{"formula": "KTaF6", "sg": "R-3m", "xc": "r2SCAN0", "theoretical band gap [eV]": 9.71}
{"formula": "Tl2PbHgSe4", "sg": "I-42m", "xc": "HSE06 hybrid DFT", "theoretical least direct gap [eV]": 0.74}
{"formula": "Sm2Bi", "sg": "Pnma", "xc": "DFT (PBEsol)", "energy to lift an f electron into the empty bands, in the Hubbard-I limit [eV]": 5.4}
{"formula": "Rb3Mn2As2F13", "sg": "C2/m", "xc": "r2SCAN+U", "formation energy [eV/atom]": -2.73}
{"formula": "LiInSi2Se6", "sg": "Cc", "xc": "r2SCAN+rVV10", "formation energy [eV/atom]": -0.70}
{"formula": "Gd6CoTe2", "sg": "P-62m", "xc": "DFT (PBE)", "formation energy [eV/atom]": -0.69}
{"formula": "Fr2AgBi", "sg": "Cmcm", "xc": "r2SCANh", "volume [Å³/atom]": 46.5}
{"formula": "TbCrB4", "sg": "Cmmm", "xc": "DFT (PBE)", "bulk modulus [GPa]": 209}
{"formula": "Na4CuMn5O10", "sg": "P-1", "xc": "r2SCAN meta-GGA", "formation energy [eV/atom]": -1.92}
{"formula": "Zn5(ClO4)(NO3)9", "sg": "P1", "xc": "HSE06 hybrid DFT", "theoretical band gap [eV]": 4.48}
{"formula": "BaMgGe", "sg": "Pnma", "xc": "DFT (PBE)", "formation energy [eV/atom]": -0.51}
{"formula": "Cu2N2IBr", "sg": "Pmn21", "xc": "r2SCAN meta-GGA", "volume [Å³/atom]": 23.2}
{"formula": "LiInW2O8", "sg": "P2/c", "case": "no spin", "xc": "r2SCANh", "theoretical band gap [eV]": 4.62}
{"formula": "Sr2CrO3", "sg": "Cmcm", "xc": "r2SCAN+U", "magnetic moment [μB/atom]": 0.00}
{"formula": "Tl2Zr(BO3)2", "sg": "P-3", "xc": "r2SCAN+rVV10", "formation energy [eV/atom]": -2.47}
{"formula": "UO2Cl2", "sg": "Imma", "xc": "r2SCAN+U", "magnetic moment [μB/atom]": 0.00}
{"formula": "KCaBi", "sg": "P4/nmm", "xc": "DFT (PBE)", "theoretical least direct gap [eV]": 1.02}
{"formula": "Na3Mg2Cd4P5", "sg": "R-3m", "xc": "r2SCAN meta-GGA", "volume [Å³/atom]": 21.7}
{"formula": "Hg3Au2S4", "sg": "P-1", "xc": "r2SCAN+rVV10", "density [g/cm³]": 8.01, "cohesive energy [eV/atom]": 2.55}
{"formula": "vacancy-ordered double perovskite Rb2ZrCl6", "sg": "Fm-3m", "xc": "r2SCAN+rVV10", "shear modulus [GPa]": 10, "Young's modulus [GPa]": 24}
{"formula": "Ni(OH)3", "sg": "R3c", "experimental value": "Ni(OH)3 (phase not stated): formation enthalpy -163.2 kcal/mol (291 K, precipitated solid)", "xc": "r2SCAN+U+rVV10", "formation energy [eV/atom]": -1.02}
{"formula": "FeNi", "sg": "Pm-3m", "experimental value": "FeNi (P4/mmm): volume 11.49 Å³/atom (diffraction)", "xc": "r2SCAN meta-GGA", "volume [Å³/atom]": 11.5}
{"formula": "CaSc2HfO6", "sg": "R3", "xc": "r2SCAN meta-GGA", "volume [Å³/atom]": 12.4}
{"formula": "Fe4O5(OH)3", "sg": "P1", "xc": "r2SCAN+rVV10", "largest atomic moment [μB]": 3.80, "magnetisation [T]": 0.00, "lead of parallel spins over the best other order [meV per magnetic atom]": -159}